Simulation summary

trigonal CaCuFeF6 (#163)
functional: r2SCAN
highest spin moment of any atom: 4.140 Bohr magnetons

monoclinic Mn2SO4 (#13), on the lattice of Zn2SO4
functional: revPBE
highest spin moment of any atom: 4.293 Bohr magnetons

NaV4Fe3O12 (R-3)
functional: r2SCAN
highest spin moment of any atom: 3.570 Bohr magnetons

rhombohedral Li2MgMn3O8 (#166)
functional: LAK
highest spin moment of any atom: 2.976 Bohr magnetons
experimental value: Li2MgMn3O8 (cation-ordered cubic spinel, P4332): ordered moment 3 μB (powder, for Mn, 1.8 K, SQUID magnetisation isotherm up to 7 T)

tetragonal BiCrO3 (#99), at 6 GPa
functional: LDA
highest spin moment of any atom: 2.781 Bohr magnetons
experimental value: BiCrO3 (monoclinic distorted perovskite, C2/c) at ambient pressure: ordered moment 2.55 μB (powder, for Cr, neutron diffraction)

rhombohedral SrTi2HfO6 (#155), at 3 GPa
functional: HSE06
highest spin moment of any atom: 0.620 Bohr magnetons

NiBr2, two-dimensional structure, on the lattice of NiCl2
functional: LDA
highest spin moment of any atom: 1.260 Bohr magnetons

Tl2CuVO4 (P21)
functional: r2SCAN
highest spin moment of any atom: 0.000 Bohr magnetons

Rb2MnF6 (Fm-3m), -0.8% biaxial strain in the (111) plane
functional: optB88-vdW+U
highest spin moment of any atom: 2.903 Bohr magnetons

stannite-type Cu2CoSiS4
functional: HSEsol
highest spin moment of any atom: 2.508 Bohr magnetons

K2CdCoF6 (C2)
functional: r2SCAN
highest spin moment of any atom: 2.760 Bohr magnetons

Sr2TiMoO6 (I4/m), -3% uniaxial strain along [100]
functional: PBE
remark: doubtful
highest spin moment of any atom: 0.151 Bohr magnetons

tetragonal KCoO2 (#82), -1.5% biaxial strain in the (001) plane
functional: PBEsol+U
highest spin moment of any atom: 2.797 Bohr magnetons

rhombohedral CdFeC2O6 (#148), on the lattice of CaCdC2O6
functional: PBEsol+U
highest spin moment of any atom: 3.789 Bohr magnetons

GdVO4 (I41/amd), +2% biaxial strain in the (001) plane, other dimensions held
functional: PBE
highest spin moment of any atom: 6.781 Bohr magnetons
ΔE vs. the undeformed cell: 7.381 meV/atom
avg. in-plane stress (+ = tension): 4.315 GPa

orthorhombic MnZnSnO4 (#62)
functional: PBE+U
highest spin moment of any atom: 4.620 Bohr magnetons

monoclinic Co2AlF9 (#5)
functional: PBE+U
highest spin moment of any atom: 3.250 Bohr magnetons

orthorhombic MnPdF4 (#65), on the lattice of MnNiF4
functional: PBEsol
highest spin moment of any atom: 4.101 Bohr magnetons

LiMnSiO4 (P212121)
functional: PBE+U
highest spin moment of any atom: 3.900 Bohr magnetons

cubic BaEu3O4 (#221)
functional: PBEsol+U
highest spin moment of any atom: 6.731 Bohr magnetons

rhombohedral GaCrO3 (#161), on the lattice of InCrO3
functional: HSE06
highest spin moment of any atom: 2.986 Bohr magnetons

orthorhombic Rb3Fe2O4 (#43)
functional: PBE+U
highest spin moment of any atom: 4.190 Bohr magnetons

tetragonal LiMnTaO4 (#95)
functional: PBE+U
highest spin moment of any atom: 4.580 Bohr magnetons

monoclinic AgCoV3O8 (#8)
functional: r2SCAN
highest spin moment of any atom: 2.620 Bohr magnetons

triclinic K2Fe3Ge5O14 (#2)
functional: r2SCAN
highest spin moment of any atom: 3.690 Bohr magnetons

CaAg2CrF7 (Ima2)
functional: PBE+U
highest spin moment of any atom: 2.920 Bohr magnetons

tetragonal CaRuO2S (#123), on the lattice of SrRuO2S
functional: PBE
remark: doubtful
highest spin moment of any atom: 0.391 Bohr magnetons

tetragonal CrVO4 (#109)
functional: PBE
highest spin moment of any atom: 2.453 Bohr magnetons
experimental value: CrVO4 (CrVO4 type, Cmcm): ordered moment 2.1 μB (for Cr, neutron diffraction)

monoclinic CrPS4 (#12), spins alternating (110) planes
functional: rev-vdW-DF2
highest spin moment of any atom: 2.671 Bohr magnetons
energy relative to the FM-initialized state: 6.82 meV per Cr atom
experimental value: CrPS4 (C2/m): ordered moment 2.8 μB (for Cr, give or take 0.1, at 3 K, by neutron diffraction, on a powder)

MnBi2S4 (R-3m)
functional: LDA (VWN)+U
highest spin moment of any atom: 4.544 Bohr magnetons

rhombohedral Cs4CdNi3F12 (#166)
functional: PBE+U
highest spin moment of any atom: 1.830 Bohr magnetons

La4Ni3B6 (R-3m)
functional: PBE
highest spin moment of any atom: 0.000 Bohr magnetons